Simulation summary

KYHf3CN4 (space group R3m, No. 160), temperature: 300
functional: HSE
lattice thermal conductivity along c at 300 K by the Boltzmann equation in HSE06: 3.48 W/(m K)

Ag2NOF7 (space group C2), (110) surface
functional: r2SCAN+rVV10
surface energy: 0.20 J/m²

Cs3AlBi2(20-1) slab (space group C2/m, No. 12)
functional: r2SCAN+rVV10
ionization potential: 2.51 eV

SrV2O4 (space group P21/c, No. 14)
functional: r2SCAN+U
shear modulus: 96 GPa
Young's modulus: 244 GPa

Lu2Zr3O9 (space group P-1, No. 2)
functional: r2SCAN, of the electrons alone, at long wavelengths
birefringence: 0.043
refractive index: 2.137

GaF3 (space group R-3c), temperature: 300
functional: r²SCAN
lattice thermal conductivity along c at 300 K by the Boltzmann equation in r2SCAN: 14.95 W/(m K)
rise in the lattice thermal conductivity in r2SCAN at 300 K with one isotope of each element: 0.3 %

MnFe2TiO6 (space group R-3, No. 148)
functional: r2SCAN+U with independent particles and r2SCAN+U's gap
spread of the onset of absorption between polarisations: 0.07 eV
electronic permittivity by independent particles: 6.54
absorption coefficient at 589 nm: 11.23 per μm
limiting solar efficiency of a film 30 nm thick: 10.1 %

DyHf3Ir2 (space group Pmc21, No. 26)
functional: r²SCAN
remark: 4f moments left out
net moment: 0.00 μB per atom

BaSrOs2Ir2B4 (space group P-4m2, No. 115)
functional: r²SCAN
bulk modulus: 105 GPa

selenium(IV) oxide (space group P41, No. 76)
functional: a learned potential, on a structure that the potential relaxed and DFT didn't
volume by a learned potential, on a structure that it relaxed and DFT didn't: 14.95 Å³ per atom
formation energy by a learned potential, on a structure that it relaxed and DFT didn't: -0.755 eV per atom
energy above rivals by a learned potential, on a structure that it relaxed and DFT didn't: 42 meV per atom
measured: SeO2 (P42/mbc): volume 14.75 Å³/atom (286 K, diffraction), formation enthalpy -225.35 kJ/mol, or -0.77853 eV/atom (298 K)

ZnIn2SnAs4(102) slab (space group I-42m, No. 121)
functional: r2SCAN+rVV10
surface energy: 0.75 J/m²

Cs6Lu8O12(O2)3 (space group P-1, No. 2), gap: HSE06, wavelength: 589, thickness: 500
functional: r2SCAN with independent particles and HSE06's gap, where absorption reaches 1 per μm
remark: 0.31 eV above the gap
photon energy at which absorption reaches 1 per μm: 3.63 eV

MgZnS2 (space group P-4m2, No. 115), temperature: 300, grain: 20
functional: Boltzmann equation in r2SCAN+rVV10
mean lattice thermal conductivity at 300 K by the Boltzmann equation in r2SCAN: 17.96 W/(m K)
lattice thermal conductivity in its worst direction at 300 K by the Boltzmann equation in r2SCAN: 15.44 W/(m K)
ratio of the best direction's lattice thermal conductivity to the worst's at 300 K by the Boltzmann equation in r2SCAN: 1.24
mean width of the phonons, as a share of their frequency, at 300 K by the Boltzmann equation in r2SCAN: 1.01 %
share of the lattice thermal conductivity that is tunnelling between modes at 300 K by the Boltzmann equation in r2SCAN: 0.54 %
mean lattice thermal conductivity in r2SCAN with dispersion forces at 300 K in grains of 20 nm: 4.6 W/(m K)

RbBaSb (space group F-43m, No. 216)
functional: r²SCAN
volume: 44.7 Å³ per atom

MnZrF6 (space group R-3)
functional: PBEsol+U, of the electrons alone, at long wavelengths
remark: relaxed again into space group Fm-3m, with a volume 22% larger than its try's
birefringence: 0.000
refractive index: 1.467

gadolinium cuprate (space group I4/mmm, No. 139)
functional: r2SCAN+U, with HSE06's ε∞
static permittivity: 18.3
measured: static permittivity 13.5 (single crystal, in the basal plane, 300 K, infrared reflectance)